First-principles data

Within HSE06, antimony replacing bismuth in Bi1 Br6 In1 K2 in R3 (1 out of 4) is found to have a calculated largest spacing between adjacent energy levels near the Fermi level of 2.422 eV and a calculated energy separation between the highest filled and lowest empty states of 2.422 eV.
Ag3 As1 S4 in Pmn21 was studied in AK13 (remark: doubtful), where its calculated largest spacing between adjacent energy levels near the Fermi level equals 1.316 eV.
Selenium replacing oxygen (site 2 of 2) in O6 Ta2 V1 in P42/mnm (1 out of 24) was studied in HSE06 (remark: not the ground state), where its calculated largest spacing between adjacent energy levels near the Fermi level equals 1.396 eV, its calculated energy separation between the highest filled and lowest empty states equals 1.396 eV, its net spin magnetic moment per cell equals 12 μB and its largest atomic spin magnetic moment equals 2.402 μB.
In experiments on undoped BiSbSe2Te (alloy, R-3m), the band gap is 0.16 eV (300 K, onset of infrared transmittance). Br substituting for Se (next to 2 Bi and 1 Sb) in BiSbSe2Te in P-1 (1 in 12) was studied in HSE06+D3(BJ), where its calculated largest spacing between adjacent energy levels near the Fermi level equals 0.756 eV and its calculated energy separation between the highest filled and lowest empty states equals 0.000 eV.